Simulation summary

Within DFT-LDA, MnFeCo2Pt2Ni2 [Pmmm, No. 47] (superlattice period 1 + 1) is found to have a net magnetic moment of 1.37 μB per atom.
When LiNbO3 (R3c) is measured, the band gap is 3.97 eV (optical absorption edge). ferroelectric lithium niobate [R3c, No. 161] was studied in GW (G0W0@PBE), where its calculated band gap equals 5.03 eV.
Within PET-OMat-S (machine-learned potential), CsSnClIBr [P4/mmm, No. 123] (superlattice period 2 + 2) is found to have a volume of 42.3 Å³ per atom.
An atomically thin sheet of indium sulfide was studied in r²SCAN+D3(BJ) (remark: doubtful: it includes the strain energy of another functional's geometry), where its formation energy equals -0.77 eV per atom.
Within PBE0@PBE, an atomically thin sheet of gallium telluride (parallel-stacked bilayer with Te in the hollow position) (remark: doubtful) is found to have an electron affinity of 3.40 eV.
Within PBE+D3(BJ), an atomically thin sheet of Pt2STe (2L, parallel, top-layer S over bottom-layer Pt) is found to have a density of states within about 0.2 eV of the Fermi level of 0.575 states/eV per atom and a binding energy of the two layers of 0.674 J/m².
Within r²SCAN, SnPbSi2CGe3 [Pm, No. 6] (superlattice period 2 + 2) is found to have a volume of 22.7 Å³ per atom.
Within LDA (VWN), a sheet of WS2 (two layers, turned 180°, S over W) is found to have a calculated smallest direct gap of 1.828 eV.
Within PBE+D3(BJ), an atomically thin sheet of indium monotelluride is found to have a lattice constant a of 4.294 Å, a mean distance to the nearest neighbour of 2.816 Å and a height between the outermost atoms of 5.597 Å.
Within GGA-PBE, MgCuCo2N [P4/mmm, No. 123] (superlattice period 2 + 2) is found to have a density of 6.069 g/cm³, a lattice constant a of 4.103 Å and a lattice constant c of 14.29 Å.
Within AM05, ScIn2GaN4 [R-3m] is found to have a calculated band gap of 1.17 eV.
Within GGA-PBE, Ti4Si2PbGe [Pmmm] (1 + 1 superlattice) (remark: doubtful: the cell's symmetry or starting geometry may have kept it from a lower structure) is found to have a density of 6.484 g/cm³, a mean distance to the nearest neighbour of 2.712 Å, a lattice constant a of 3.758 Å, a lattice constant b of 3.908 Å, a lattice constant c of 9.196 Å and a mean distance from Ge to its 12 nearest neighbours of 2.830 Å.
Y2PtAuZn2 [P4mm] (2 + 2 superlattice) was studied in GGA-PBEsol (remark: doubtful: the k-mesh, or the interpolation on it, may be too coarse), where its lattice constant a equals 3.514 Å and its lattice constant c equals 18.54 Å.
Rb2NaAuO [P4/mmm] was studied in SevenNet-l3i5 (machine-learned potential), where its shear modulus (Hill average) equals 11.63 GPa, its Young's modulus (Hill average) equals 28.53 GPa, its elastic constant C11 equals 34.89 GPa, its elastic constant C12 equals 7.76 GPa, its elastic constant C13 equals 8.19 GPa and its elastic constant C33 equals 38.46 GPa.
HfZrTi2Ge4 [Pmm2, No. 25] (superlattice period 1 + 1) was studied in rev-vdW-DF2, where its formation energy equals -0.49 eV per atom.
Sn3Si [P-4m2, No. 115] was studied in GGA-PBEsol, where its volume equals 30.7 Å³ per atom.